Cs2NaBiCl6 (Fm-3m)
functional: r²SCAN
ΔHf: -1.9 eV/atom

double perovskite strontium copper tellurate
functional: HSE
computed Eg: 3.6 eV

monoclinic SrBaI4 (P2_1/m)
functional: HSEsol
net magnetization: 0.0 Bohr magnetons per atom

monoclinic CoO(OH)·H2O (Cm)
functional: r2SCAN+rVV10
net magnetization: 0.0 Bohr magnetons per atom

hexagonal WB6 (P6_3/mmc)
functional: GGA-PBE
net magnetization: 0.0 Bohr magnetons per atom

orthorhombic Mn3Li2F12 (Cmm2)
functional: r2SCAN+U
ρ: 3.47 g cm⁻³
energy relative to competing phases: 47 meV atom⁻¹

MgCoGe (P4/nmm)
functional: r²SCAN
rigidity modulus: 57 GPa
tensile modulus: 145 GPa

orthorhombic BePtSc (Pnma), no spin
functional: r²SCAN
mean atomic volume: 15 A^3/atom

CaLaIn4 (P63/mmc)
functional: r²SCAN
B0: 46 GPa

monoclinic ThCu2Ba2Se5 (C2/m)
functional: HSE
computed Eg: 1.4 eV

trigonal AgGaSe2 (silver gallium diselenide) (P3_221)
functional: r2SCAN+rVV10
mean atomic volume: 24 A^3/atom
experiment: AgGaSe2 (I-42d): volume 24.26 Å³/atom (diffraction)

tetragonal CaNa2Sb2 (P4_2/mnm)
functional: GGA-PBE
net magnetization: 0.0 Bohr magnetons per atom